Calculated properties

Q: What does r²SCAN give for Y₂SrS₃ [P3̄m1] (P3m1-ordered, unlike-pair fraction 17%)?
A: The mean atomic volume is 23 Å³ per atom.

Q: What does OFR2 give for Al₃AgTi [P3m1]?
A: The mean atomic volume is 18 Å³ per atom.

Task: estimate the vdW-DF-cx result for ZrTa3Si3Ge [Pm].
Answer: mean atomic volume 16 Å³ per atom

Task: estimate the HISS result for KHI₂ [R3̄m].
Answer: mean atomic volume 47 Å³ per atom

Q: What does r²SCAN give for GaIn₅Te₈ [I4̄] (+1.5% [001] uniaxial strain)?
A: The mean atomic volume is 33 Å³ per atom.

Q: What does SevenNet-0 (machine-learned potential) give for ZnPb₂NSb [P2₁/m]?
A: The mean atomic volume is 26 Å³ per atom.

Task: estimate the PET-OMat-S (machine-learned potential) result for PdPt₂NiSc₄ [R3̄m].
Answer: mean atomic volume 18 Å³ per atom

When unstrained InF3 (R-3c) is measured, the volume is 15.19 Å³/atom (diffraction).
Task: estimate the PET-OMat-S (machine-learned potential) result for InF₃ [R3̄c] (biaxial ε∥ = +1.5%, (0001) plane).
Answer: mean atomic volume 17 Å³ per atom